DFT results

- ErMn2Ge2 (I4/mmm): r2SCAN meta-GGA incompressibility 87 GPa
- yttrium zirconium antimonide Y₃Zr₂Sb₃ (#193): r²SCAN+rVV10 incompressibility 89 GPa
- MgTa2N3 (P63/mcm): r2SCAN meta-GGA incompressibility 295 GPa
- Tb-Fe-Al compound Tb₂Fe₃Al (#166): r2SCAN meta-GGA incompressibility 85 GPa
- potassium nickel phosphide K₂NiP₂ (#63): r2SCAN meta-GGA incompressibility 27 GPa
- vanadium germanide V₅Ge (#65): r2SCAN meta-GGA incompressibility 195 GPa
- La-Sn-Bi compound La₄SnBi₂ (#122): GGA-PBEsol incompressibility 54 GPa
- strontium lutetium oxide Sr₃Lu₄O₉ (#155): r2SCAN meta-GGA incompressibility 126 GPa
- yttrium zirconium nitride Y₂Zr₂N₃ (#12): r2SCAN meta-GGA incompressibility 158 GPa
- neodymium tantalum oxide NdTa₃O₉ (#11): r²SCAN+rVV10 incompressibility 221 GPa
- scandium hafnium antimonide ScHf₂Sb (#63): r2SCAN meta-GGA incompressibility 94 GPa
- SrY₂Si₃O₁₀ (#2): r2SCAN meta-GGA incompressibility 98 GPa
- rock-salt ZnO (Fm-3m): r2SCAN meta-GGA incompressibility 193 GPa; vs expt.: bulk modulus = 202.5 GPa (powder, 300 K, high-pressure X-ray diffraction)
- Ba2AgInO4 (P4/mbm): r2SCAN meta-GGA incompressibility 81 GPa
- CdGaPS (#160): r2SCAN meta-GGA incompressibility 72 GPa
- copper nickel oxide CuNi₃O₆ (#146): r2SCAN meta-GGA incompressibility 226 GPa